DFT results

Compound & Symmetry & Functional & Remark & Result & expt. \\
\hline
Sc$_3$CoC$_4$ (112) & Immm, no. 71 & DFT-r2SCAN & - & specific surface energy 1.7 J m-2 & - \\
LaP$_3$O$_9$ & C222$_1$, no. 20 & HSE06 with spin-orbit coupling where it matters, over all directions & - & conduction-band effective mass 0.58 mₑ & - \\
FeCo$_2$ (110) & I4/mmm, no. 139 & DFT-r2SCAN & - & work function φ 4.9 eV & - \\
rhombohedral BiAlO$_3$ (0001) & R3c, no. 161 & r²SCAN+rVV10 & - & specific surface energy 1.4 J m-2 & - \\
K2NiF4-type Rb$_2$NiF$_4$ & - & the RPA on the spins' coupling (on r²SCAN+U's orbitals) & - & RPA energy gain of ferromagnetic over antiparallel alignment -36 meV per magnetic atom; J$_{RPA}$ for the M–X–M superexchange path -8.9 meV & - \\
Sr2Si5N8 & Pmn21 & DFT-r2SCAN & - & volume 12 Å^3/atom & - \\
Zr3PbC & Pm-3m & DFT-r2SCAN & - & shear modulus of elasticity 24 GPa; E-modulus 68 GPa & - \\
ordered Mg$_{0.5}$Hg$_{0.5}$SiP$_2$ & I-4, no. 82 & DFT-HSE06 & - & magnetic moment per atom 0.0 Bohr magnetons per atom & - \\
HfZr$_2$O & C2/c, no. 15 & DFT-r2SCAN & - & magnetic moment per atom 0.0 Bohr magnetons per atom & - \\
tetragonal perovskite SrHfO$_3$ (001) & - & DFT-r2SCAN & - & specific surface energy 1.3 J m-2 & - \\
ZnMnSnO$_4$ (110) & P4$_1$22, no. 91 & r²SCAN+U & may be polar & specific surface energy 1.5 J m-2 & - \\
ScGa(BO$_3$)$_2$ & R-3, no. 148 & DFT-HSE06 & - & computed minimum direct band gap 6.68 eV; computed band gap in the presence of spin-orbit coupling 6.51 eV & - \\
BeGeSb$_2$ (211) & I-42d, no. 122 & DFT-r2SCAN & - & specific surface energy 0.7 J m-2 & - \\
Sc2MgHf & R-3m & DFT-r2SCAN & - & volume 24 Å^3/atom & - \\
WB4 & P63/mmc & DFT-PBEsol & - & bulk modulus K 308 GPa & WB4 (hexagonal hP10, P63/mmc): bulk modulus 262.5 GPa (single crystal, 295 K, single-crystal X-ray diffraction under pressure to 54 GPa) \\
Mn$_3$As$_2$ (100) & C2/m, no. 12 & DFT-r2SCAN & - & specific surface energy 0.9 J m-2 & - \\